First-principles data

crystal, space group, functional, volume [Å³ per atom], experiment
TiTcS2Br2, Imm2, r²SCAN, 21, -
KInSn2, P212121, r²SCAN, 32, -
NiAs-type MoN, P63/mmc, r²SCAN, 10, MoN (P63mc): volume = 10.01 Å³/atom (diffraction)
TbHoAl₄, F4̄3m, r²SCAN, 20, -
Mg₇Al₂O₁₀, P2/m, r2SCANh, 9, -
CaCu2S2, R3m, HSE06, 22, -
Ag2CoF7, P-1, r2SCAN+U, 18, -
C₂NS₅Cl, P1, r2SCAN+D4, 20, -